According to DFT (PBEsol), Ruddlesden-Popper Ba2ZrO4 in I4/mmm has a D_calc of 6.128 g cm⁻³, an average nearest-neighbor distance ⟨d_NN⟩ of 2.246 Å, a lattice parameter a of 4.170 Å and a lattice parameter c of 13.40 Å. Measurements on it find a = 4.205, c = 13.587 Å (diffraction).

According to PBEsol+SOC, rhombohedral antimony (remark: doubtful) has a N(E) within ~0.4 eV of E_F of 0.161 states/eV per atom.

At the r²SCAN+rVV10 level, GeSnC in P3m1 shows a N(E) within ~0.2 eV of E_F of 0.349 states/eV per atom.

At the DFT (PBE) level, MgCu2O3 in Cmc21 shows a formation energy of -1.12 eV/atom.

At the DFT (PBE) level, L12 Ni3Mn in Pm-3m shows a net magnetization of 1.28 μB per atom. Measurements on it find a saturation moment per atom of 1.02 μB (atomically ordered).

At the DFT (PBE) level, ordered Sn0.625Ge0.375 in P-43m shows a N(E) within ~0.2 eV of E_F of 0.073 states/eV per atom.

At the DFT-LDA level, Hg2ZnTe3 in C2 (+0.5% uniaxial strain parallel to [001]) shows a theoretical lowest direct bandgap of 0.699 eV.

According to vdW-DF, Li2Mn3TaO8 in C2/m has a largest on-site spin moment of 3.558 Bohr magnetons.

At the DFT (PBEsol) level, Ga7P4As3 in R3 (+1% biaxial strain in the (0001) plane) shows a volume per atom of 21.5 Å3/atom.

At the DFT (PBEsol) level, a two-dimensional (2D) nanosheet of Hf2SnS3Se3 (+3% equibiaxial in-plane strain) shows an electron effective mass of 0.43 mₑ.

According to SCAN, TaAs (tantalum arsenide) in P-6m2 has a volume per atom of 17.0 Å3/atom.

According to DFT (PBEsol), villiaumite (sodium fluoride) ((111) biaxial strain, ε = +0.75%) has a volume per atom of 12.5 Å3/atom. Measurements on unstrained NaF (Fm-3m) find a volume of 12.49 Å³/atom (341 K, diffraction).

At the DFT (PBEsol) level, HfWO5 in I4mm (at 6 GPa) shows a volume per atom of 18.1 Å3/atom.

According to DFT (PBE), B2NAs in P-4m2 (-1.5% uniaxial strain parallel to [001]) has a volume per atom of 9.6 Å3/atom.

At the SevenNet-l3i5 (machine-learned potential) level, ordered PtGe0.25Si0.75 in Pm ((100) biaxial strain, ε = -1.2%) shows a volume per atom of 15.7 Å3/atom.

According to r²SCAN+SOC, a two-dimensional (2D) nanosheet of GaS (gallium(II) sulfide) (+1.2% equibiaxial in-plane strain) (remark: without LO-TO splitting) has a highest Γ-point phonon frequency of 355 cm⁻¹.

According to DFT (PBE), rutile zinc fluoride has an electron effective mass of 0.43 mₑ.

At the revPBE level, Y3BiO4Se2 in Amm2 ((010) biaxial strain, ε = -0.5%) shows a harmonic mean of the directional hole effective masses of 0.629 mₑ.

According to DFT-LDA, CoCu in P-6m2 has a volume per atom of 10.5 Å3/atom.

At the TPSS level, TiWCN in P3 (at 10 GPa) shows a N(E) within ~0.4 eV of E_F of 0.341 states/eV per atom.

According to DFT (PBE), wurtzite copper hydride has a volume per atom of 8.0 Å3/atom. Experimentally, it has a volume of 8.36 Å³/atom (diffraction).

According to GFN1-xTB (tight binding), ordered AlSb0.25As0.5P0.25 in P-42m has an elastic constant C44 of 33.47 GPa, a VRH Poisson's ratio of 0.354, an empirical-model Hv of 3.433 GPa, a polycrystalline longitudinal sound velocity of 5.140 km/s, a polycrystalline shear wave velocity of 2.443 km/s and a Debye temperature (elastic) of 290.4 K.

At the DFT (PBE) level, Ti7Cu3Al4 in P4mm (-3% equibiaxial strain in (001), other strain components zero) (remark: doubtful) shows a largest on-site spin moment of 0.030 Bohr magnetons and an elastic strain energy of 23.26 meV per atom.

According to PET-MAD-S 1.6 (machine-learned potential), HfSnO4 in Cmmm (-1.5% uniaxial strain parallel to [010]) has a wavenumber of the lowest-lying optical phonon at the Brillouin zone centre (negative if imaginary) of 112.6 cm⁻¹.

At the r2SCAN meta-GGA level, MnFe4Ni11 in Cm shows a net magnetization of 1.45 μB per atom.

According to DFT (PBE), Hf2Ni2Sn in P4_2/mnm has a largest on-site spin moment of 0.000 Bohr magnetons.

At the DFT (PBE) level, FeCoNi in Amm2 shows a net magnetization of 1.57 μB per atom. In experiments on Fe0.333Co0.333Ni0.333 (alloy, Fm-3m), the saturation moment per atom is 1.702 μB (5 K, SQUID magnetometry).

At the SevenNet-l3i5 (machine-learned potential) level, Li2Sn2C3 in R3m shows a formation energy of 0.78 eV/atom.

At the CHGNet 0.3.0 (machine-learned potential) level, B1 indium nitride shows a volume per atom of 13.2 Å3/atom. Experimentally, InN (P63mc) has a volume of 15.39 Å³/atom (diffraction).

According to DFT-LDA, ScSn3As4 in Pm-3m has a bulk modulus K of 81 GPa.

At the HSEsol level, ZnSn3O4 in I4mm (+2% uniaxial strain parallel to [001]) (remark: doubtful: the k-points may have missed a band edge, or a crossing of bands) shows a theoretical lowest direct bandgap of 2.675 eV.

According to DFT (PBE), hexagonal zinc telluride in P6_3mc has an elastic constant C33 of 92.08 GPa, an elastic constant C44 of 18.71 GPa, a VRH Poisson's ratio of 0.307, a polycrystalline longitudinal sound velocity of 3.808 km/s, a polycrystalline shear wave velocity of 2.011 km/s and a Debye temperature (elastic) of 217.1 K. As measured, ZnTe (F-43m) has a Poisson's ratio of 0.31, a longitudinal speed of sound of 3.8 km/s (298 K) and a Debye temperature of 220 K (from elastic constants, from measured elastic constants).